First-principles data

1. Na3PO4 (I-42m), on the lattice of Na3VO4: hybrid DFT (HSE06) calculated bandgap energy 5.02 eV
2. PbSnO3 (P4mm), on the lattice of PbTiO3: hybrid DFT (HSE06) calculated bandgap energy 3.27 eV; vs measured: unstrained PbSnO3 (Fd-3m): band gap 2.8 eV (powder, UV-vis diffuse reflectance)